Simulation summary

crystal; space group; system; expt.; functional; V/N [Å³ per atom]
Ni2SrO3; Cmmm; -; -; PBEsol; 12.7
ZnAu6La2; P-3m1; -; -; PET-MAD-S 1.6 (machine-learned potential); 21.6
Ti3Cu4; I4/mmm; +2.4% biaxial strain in the (001) plane; unstrained Ti3Cu4 (I4/mmm): volume 13.86 Å³/atom (diffraction); EAM (force field); 14.6
In2CuAuSi4; P3m1; -; -; PBEsol; 18.8
m-Nb12O29; -; under biaxial strain of +1.6% in the (100) plane; unstrained Nb12O29 (C2/m): volume 13.96 Å³/atom (diffraction); PBEsol; 14.2
Zn7Sn; Fm-3m; -; -; MACE-MPA-0 (machine-learned potential); 17.0
Hg2Zn6S6TeSe; Imm2; under biaxial strain of -0.8% in the (001) plane; -; HSE06; 22.7
NiSeO; P213; -; -; PBEsol; 12.4
RhCdSi2; P4/nmm; -; -; r²SCAN; 16.0
CrCdF6; R-3; -; volume 13.42 Å³/atom (diffraction); PET-OMat-S (machine-learned potential); 15.3
CaBa3Te2Se2; Cmmm; -; -; PET-MAD-S 1.6 (machine-learned potential); 37.5
EuB6; Pm-3m; -; volume 10.51 Å³/atom (diffraction); PBEsol; 10.0